Simulation summary

- orthorhombic GaInPAs (space group Pmm2): GW (G0W0@HSE06) theoretical smallest direct gap 1.344 eV
- rhombohedral Ca2AuO2I (space group R-3m): MGGAC hole mass (harmonic mean over directions) 0.640 m_e
- orthorhombic ZrMoSi (space group Pnma), biaxial ε∥ = -0.75%, (001) plane: PET-OMat-S (machine-learned potential) volume 17 Å³/atom
- orthorhombic CH3Cl3Sn (space group Pnma), pressure: 3 GPa: r²SCAN+D3(BJ) volume 16 Å³/atom [experimental value: CH3Cl3Sn (Pnma) at ambient pressure: volume 20.38 Å³/atom (293 K, diffraction)]
- PtRhNiAl3 (space group P4mm): PBEsol (remark: without LO-TO splitting) highest zone-center phonon 374 cm-1
- L12 TiPd3 (space group Pm-3m), +1.2% biaxial strain in the (111) plane: SevenNet-l3i5 (machine-learned potential) (remark: without LO-TO splitting) highest zone-center phonon 213 cm-1
- trigonal Rh4NiCu5 (space group P3m1): HSE06 theoretical band gap 0.0 eV
- monoclinic Ba5Mg (space group C2/m): LDA density of states within about 0.2 eV of the Fermi level 1.588 states/eV per atom